Computed values

BiPu₂Sb [P4/mmm, No. 123] by PET-OMat-S (machine-learned potential) => maximum zone-centre vibrational frequency of the computational cell 124.7 1/cm, excess enthalpy over a mechanical mixture of Fm3̄m PuBi and Fm3̄m PuSb 7.590 meV atom⁻¹
Al₄ScY₃ [P4/mmm, No. 123] by DFT (PBEsol) => near-Fermi-level density of states (DOS, window half-width ≈ 0.4 eV) 0.478 states/eV per atom
Mo₂S₃Te [P2/m, No. 10], neutral S self-interstitial, 24-atom supercell by r2SCAN+D3(BJ) (remark: doubtful: the cell, or its vacuum, may be too small for this result) => calculated HOMO-LUMO energy gap ΔEHL 0.000 eV
FeAsTe [P21/c], (001) surface, 11.2 Å film by DFT (r2SCAN) => nearest-neighbor distance averaged over all atoms 2.359 Å, distance between the top and bottom atomic planes of the slab 9.821 Å, minimum atomic pair distance r_min 2.230 Å
TiNb2Mo5 [I4/mmm] by DFT (PBEsol) => volume 15.8 Å³/atom
Co₂O₃Sr [Cmmm, No. 65] by DFT (r2SCAN) => near-Fermi-level density of states (DOS, window half-width ≈ 0.4 eV) 0.402 states/eV per atom, spin polarization P close to the Fermi level -52.31 %, maximum atom-resolved spin moment 1.157 μB
Bi₃OSe₃(0001) surface [P6₃/m, No. 176], slab thickness = 9.0 Å by SevenNet-0 (machine-learned potential) => γ_surf 0.09 J/m²
Ag₂Au₃ [P4/m, No. 83] by EAM (force field) => B0 144 GPa
AlInN₄Sc₂(110) surface [P4/mmm, No. 123], slab thickness = 11.1 Å by hybrid DFT (HSE06) => EA 2.89 eV
TaW3Mo2 [P4/mmm] by DFT (r2SCAN) => lattice parameter along the a axis 3.178 Å, c lattice constant 9.562 Å
LaRh₂Zn₅(010) surface [Immm, No. 71], slab thickness = 11.2 Å by DFT (PBEsol) => γ_surf 1.16 J/m²
LiSe₂Tl [I4̄2d, No. 122], In substitutional on Tl, site fraction 1/8 by hybrid DFT (HSE06) => calculated largest Eg near the Fermi energy 1.716 eV, calculated HOMO-LUMO energy gap ΔEHL 1.716 eV
Au₃Mg₂Ti [P4/mmm, No. 123] by hybrid DFT (HSE06) => net magnetic moment μ 0.22 μB/atom
C₃N₂Zr₆ [C2/m, No. 12], neutral missing C atom (site 1 of 2), 33-atom supercell by OFR2 => near-Fermi-level density of states (DOS, window half-width ≈ 0.4 eV) 0.376 states/eV per atom
copper zinc tin sulfide (Cu₂ZnSnS₄) [I4̄2m, No. 121], Ta substitutional on Zn, site fraction 1/4 by DFT (PBEsol) => substitution energy E_sub 1.02 eV
Cu₄Ni [I4/mmm, No. 139] by EAM (force field) (remark: without LO-TO splitting) => highest optical phonon frequency at Γ 252 1/cm
AlFe₂Si [P4/mmm, No. 123], Cu substitutional on Fe, site fraction 1/16 by SOGGA => near-Fermi-level density of states (DOS, window half-width ≈ 0.4 eV) 0.754 states/eV per atom
Ag₂Co₂Cu(001) surface [C2/m, No. 12], slab thickness = 11.0 Å by DFT (PBEsol) => calculated energy band gap 0.00 eV
Br₄HgLi₂ [P4̄2m, No. 111], Ga substitutional on Hg, site fraction 1/4 by mBEEF (remark: doubtful) => net spin magnetisation per cell 0.407 μB, maximum atom-resolved spin moment 0.062 μB
GaInO₃ II, P substitutional on In, site fraction 1/8 by DD-r2SCANH (remark: doubtful) => calculated largest Eg near the Fermi energy 2.542 eV; vs experiment: undoped GaInO3 (β-Ga2O3 type, C2/m): band gap = 3.3 eV (approximate)
C₃NY₈ [R3̄m, No. 166] by hybrid DFT (HSE06) => calculated energy band gap 0.00 eV
Nb₇Ta₂ [C2/m, No. 12] by hybrid DFT (HSE06) => near-Fermi-level density of states (DOS, window half-width ≈ 0.2 eV) 1.191 states/eV per atom
hexagonal close-packed nickel by DFT (r2SCAN) => near-Fermi-level density of states (DOS, window half-width ≈ 0.4 eV) 1.423 states/eV per atom, spin polarization P close to the Fermi level -79.73 %, maximum atom-resolved spin moment 0.739 μB; vs experiment: Ni (Fm-3m): ordered moment = 0.62 μB (for Ni, neutron scattering)
barium magnesium tetrafluoride (BaMgF₄) [Cmc2₁, No. 36], Cl substitutional on F (site 3 of 4), dopant: Cl, 12.5% by hybrid DFT (HSE06) => lattice parameter along the a axis 4.018 Å, unit-cell edge length b 14.80 Å, c lattice constant 6.799 Å, average distance from the dopant atom to the nearest neighboring atom 2.460 Å, change in cell volume per atom 14.02 %
GaGeMn [P4/nmm, No. 129], Ag substitutional on Mn, site fraction 1/8 by DFT (PBEsol) => near-Fermi-level density of states (DOS, window half-width ≈ 0.4 eV) 0.567 states/eV per atom, spin polarization P close to the Fermi level -30.31 %, maximum atom-resolved spin moment 2.151 μB
Al₉Cu₂Ni₂Pt₂ [P3m1, No. 156], neutral missing Pt atom (site 1 of 2), 45-atom supercell, elemental reference states by hybrid DFT (HSE06) (remark: doubtful: it includes the strain energy of another functional's geometry) => formation energy E_f 3.49 eV
copper metagermanate (CuGeO₃) [P2₁/c, No. 14] by DFT (r2SCAN) => volume 10.2 Å³/atom; vs experiment: CuGeO3 (Pmma): volume = 11.95 Å³/atom (diffraction)
RuZn₂Zr₃ [P3̄m1, No. 164], neutral Zn-on-Ru antisite, 36-atom supercell, elemental reference states by PET-OMAD-S (machine-learned potential) => formation energy E_f 0.36 eV
HgMnSe₂(112̄0) surface [R3̄m, No. 166], slab thickness = 10.0 Å by DFT (PBEsol) => work function Φ 4.79 eV
Ge₈NbTi₃ [C222, No. 21], neutral Ge-on-Ti antisite (site 1 of 2), 24-atom supercell by DFT (r2SCAN) => near-Fermi-level density of states (DOS, window half-width ≈ 0.4 eV) 0.363 states/eV per atom
HgSe₂Sn [R3m, No. 160] by SCAN0 => calculated energy band gap 1.55 eV
W3Mo5 [Pmm2], Nb substituting for Mo (site 3 of 5), 1 in 20 by SOGGA (remark: doubtful: it includes the strain energy of another functional's geometry) => substitution energy E_sub -0.36 eV